DFT results

ordered ZrPtSe3.5Te0.5 (P3m1) by r2SCAN+D3(BJ) -> E_form -1.00 eV/atom
Fe5Al3 (Im-3m) by PET-OMat-S (machine-learned potential) -> volume 11.6 A^3/atom
SrBi2S4 (Cmcm) by MS-B86bl (remark: doubtful: it includes the strain energy of another functional's geometry) -> E_form -0.79 eV/atom
CoGe (cobalt monogermanide) (P63/mmc), P63/mmc starting geometry by HSE (remark: doubtful: it includes the strain energy of another functional's geometry) -> E_form 0.14 eV/atom
PtNi2Si4 (R-3m) by r²SCAN -> second-order elastic constant C33 395.6 GPa, second-order elastic constant C44 86.94 GPa, Hill-averaged Poisson ratio 0.320, longitudinal sound velocity v_l (polycrystalline) 6.124 km/s, transverse wave speed c_T in a polycrystalline solid 3.149 km/s, Debye temperature from elastic wave velocities 440.2 K
Co2TaAl (P4/mmm) by GGA-PBEsol -> Debye temperature from elastic wave velocities 433.1 K
Pt2CoPdNi4Si4 (Amm2), +1% biaxial strain in the (001) plane, other dimensions held by SOGGA11 -> DOS near E_F (about ±0.4 eV) 0.462 states/eV per atom, E(ε) − E(0) 1.976 meV per atom, average in-plane normal stress (+ tensile, − compressive) 3.494 GPa
Fe2AlB2 MAB phase, +1.2% [100] uniaxial strain by r²SCAN -> total magnetic moment per atom 0.60 Bohr magnetons per atom [measured: unstrained Fe2AlB2 (Cmmm): saturation moment per atom 0.48 μB (2 K, saturation magnetisation)]
HfZr2PdNi3P4 (Pm) by GGA-PBEsol -> E_form -1.06 eV/atom
AuIn3As2Se2 (P-4m2) by GGA-PBEsol -> volumetric mass density 6.360 g/cm³, average nearest-neighbor distance 2.608 angstrom, a-axis lattice constant 4.292 angstrom, c 12.04 angstrom, average distance from the Au site to its 4 nearest neighbors 2.575 angstrom
PdAu (Fd-3m) by EAM (force field) -> relative energy vs. R-3m ordering 0.148 meV per atom
CoNiGe2Si2 (R3m), biaxial ε_∥ = +3%, (0001) plane by r²SCAN -> volume 14.3 A^3/atom
ScPtCuSn (F-43m), in the ScPtCuGa lattice by r2SCAN+D3(BJ)-ATM -> DOS near E_F (about ±0.2 eV) 0.282 states/eV per atom, average Fermi velocity 5.216 10⁵ m/s
ordered Ga0.8Al0.2P (I-4m2), at 3 GPa by GGA-PBEsol (remark: doubtful) -> refractive index n (λ = 193 nm) 1.153
Y2Al3InN6 (P1) by WC (remark: doubtful: it includes the strain energy of another functional's geometry) -> E_form -1.17 eV/atom
ScCa2TaO6 (Fm-3m) by GGA-PBEsol (remark: without LO-TO splitting) -> top zone-centre optical mode 909 cm^-1
SnSb2O6 (C2/c) by r²SCAN -> average distance from the Sb site to its 6 nearest neighbors 2.008 angstrom
Cd5ZnSSe5 (P3m1) by r²SCAN -> volume 27.3 A^3/atom
Na2YScTe4 (P2/m) by HSE -> computed band gap 1.63 eV
MoRuIrO6 (P3m1) by optPBE-vdW -> total magnetic moment per atom 0.21 Bohr magnetons per atom
Mg2TeO5 (Cmcm) by PET-OMat-S (machine-learned potential) -> arithmetic mean of the Voigt and Reuss shear moduli 62.30 GPa, Hill-averaged Young's modulus 158.9 GPa, Hill-averaged Poisson ratio 0.275, longitudinal sound velocity v_l (polycrystalline) 6.913 km/s, transverse wave speed c_T in a polycrystalline solid 3.849 km/s, Debye temperature from elastic wave velocities 547.7 K
Mg2Ta2O7 (C2/m), -0.5% [100] uniaxial strain by GGA-PBEsol -> optical absorption threshold at 10 per micron 4.517 eV, reflectance (589 nm) 11.87 %, refractive index n (λ = 589 nm) 2.051, optical constant k at λ = 589 nm 0.000, refractive index n (λ = 193 nm) 2.425, optical constant k at λ = 193 nm 0.728
Cd5Zn2Se2Te5 (R3m) by r²SCAN -> computed smallest direct gap 0.656 eV
Hf2Nb3MoN6 (Amm2), biaxial ε_∥ = -2%, (001) plane by GGA-PBEsol -> volume 10.4 A^3/atom